CuNb2O6 [P-1] was studied in PBEsol+U (remark: not the ground state), where its net spin moment equals 0.11 μ_B/atom.
MgCu5 [Cmmm] was studied in MACE-MPA-0 (machine-learned potential), where its formation enthalpy equals -0.04 eV atom⁻¹.
Ir2Si3 [P-3m1] (same cell size and shape as Co2Si3) was studied in r2SCAN, where its phonon-limited in-plane resistivity ρ_ab at 300 K equals 14.98 μΩ-cm, its phonon resistivity ρ_ph parallel to c at T = 300 K equals 22.65 μΩ-cm, its EPC constant λ equals 0.346 and its electron mean free path at 300 K equals 12.61 nm.
In2GaAsSb2 [P3m1] (+1.5% (0001) biaxial strain) was studied in PBEsol, where its volume equals 31.1 Å³ per atom.
SrTiF5 [C2/c] was studied in r2SCAN, where its formation enthalpy equals -3.91 eV atom⁻¹.
Within MACE-MPA-0 (machine-learned potential), Ni4PtAl5 [P4/mmm] is found to have a lowest zone-centre optic mode frequency (negative when imaginary) of 59.90 1/cm.
Si3CSn2 [Imm2] (-0.75% (100) biaxial strain) was studied in HSE06, where its density of states N(E) averaged over approximately E_F ± 0.2 eV equals 0.051 states/eV per atom, its E(ε) − E(0) equals 1.457 meV/atom and its mean in-plane stress σ_∥ (positive = tensile) equals -1.571 GPa.
MgZn4S4Te [R3m] was studied in PBEsol, where its bulk modulus equals 66 GPa.
Within vdW-DF3-opt2, ordered Sn0.25Si0.75 [Pmn21] is found to have a computed E_g of 0.21 eV.
NbCoSi [F-43m] was studied in LDA (remark: without LO-TO splitting), where its highest Γ-point phonon frequency equals 345 1/cm.
Within MACE-MPA-0 (machine-learned potential), SrScSb [I4/mmm] is found to have a lowest zone-centre optic mode frequency (negative when imaginary) of 63.93 1/cm.
V2CrFe [C2] was studied in r2SCAN, where its D_calc equals 7.373 g/cc, its nearest-neighbor distance averaged over all atoms equals 2.465 Å, its mean Cr–neighbor distance (8 nearest neighbors) equals 2.477 Å and its mean Fe–neighbor distance (8 nearest neighbors) equals 2.486 Å.
y-yttrium pyrosilicate was studied in r²SCAN+D3(BJ)-ATM, where its static dielectric constant κ equals 9.2.
Within LDA, inverse Heusler Mn2FeGa [F-43m] (remark: doubtful) is found to have a volume of 11.0 Å³ per atom.
MnCo4Ga3 [R-3m] was studied in r²SCAN+rVV10, where its volume equals 11.5 Å³ per atom.
ordered Al0.5Ga0.5N [R3m] (+0.8% (0001) biaxial strain) was studied in PBEsol, where its lowest zone-centre optic mode frequency (negative when imaginary) equals 113.6 1/cm, its average high-frequency dielectric constant equals 5.272, its zero-frequency electronic refractive index (directional average) equals 2.296 and its birefringence Δn (n_e − n_o) equals -0.021. Experimentally, Al0.5Ga0.5N (alloy, P63mc) has an electronic permittivity of 4.4 (film, in the basal plane, infrared ellipsometry).
Within DD-RSH-CAM, 4H-tin(IV) sulfide [P63mc] (+3% (0001) biaxial strain) is found to have a computed minimum direct band gap of 2.303 eV. Experiment gives unstrained SnS2 (CdI2 type (C6), P-3m1) a smallest direct gap of 2.88 eV (direct transition, optical absorption).
Within vdW-DF-C09, TiPdZn2 [Pmmn] (remark: doubtful: it includes the strain energy of another functional's geometry) is found to have a formation enthalpy of -0.48 eV atom⁻¹.
Bi2AsSe [C2/m] was studied in PBEsol, where its volume equals 26.8 Å³ per atom.
CrSe2 [Pa-3] (on the lattice of CrS2) was studied in HSE06, where its density of states N(E) averaged over approximately E_F ± 0.4 eV equals 0.123 states/eV per atom, its spin polarisation in the vicinity of the Fermi level equals 12.88 % and its maximum spin magnetic moment on a single atom equals 2.643 μ_B.
Within r²SCAN+D3(BJ), Nb4Si3GeTe4 [I-42m] is found to have a computed E_g of 0.00 eV.
ordered Ge0.5Si2.5C [Pmm2] (uniaxially strained by +3.6% along [100]) was studied in r²SCAN+SOC, where its density of states N(E) averaged over approximately E_F ± 0.2 eV equals 0.041 states/eV per atom, its E(ε) − E(0) equals 13.02 meV/atom and its σ (uniaxial, tension positive) equals 7.599 GPa.
AgNi7 [P4/mmm] was studied in r²SCAN+rVV10, where its volume equals 11.2 Å³ per atom.
eitelite Na2MgC2O6 was studied in r2SCAN, where its computed E_g equals 5.21 eV.
NbPtSi2 [P4/nmm] was studied in HSE12s (remark: without LO-TO splitting), where its highest Γ-point phonon frequency equals 370 1/cm.
Li2CdSiSe2STe [Cm] (+2.4% biaxial strain in the (001) plane) was studied in r2SCAN, where its E(ε) − E(0) equals 4.749 meV/atom and its mean in-plane stress σ_∥ (positive = tensile) equals 1.257 GPa.
Hf2SnS2Se4 [P3m1] (+2% uniaxial strain along [11-20], other dimensions held) was studied in HSE06+D3(BJ), where its computed E_g equals 1.00 eV.
Within AM05, In2Ga5N4As3 [Cm] is found to have a density of states N(E) averaged over approximately E_F ± 0.4 eV of 0.075 states/eV per atom.
Within PBEsol, Nb2Mn3Sn [R-3m] is found to have a net spin moment of 0.51 μ_B/atom.
Within HSE06, Hf3Ru2Ni [P4/mmm] is found to have a formation enthalpy of -0.75 eV atom⁻¹.
Within r2SCAN, Mg2CdPd3Zn2 [Immm] (remark: without LO-TO splitting) is found to have a highest Γ-point phonon frequency of 267 1/cm.
Within HSE06, CdSnN2 (cadmium tin nitride) [I-42d] is found to have a computed minimum direct band gap of 0.647 eV.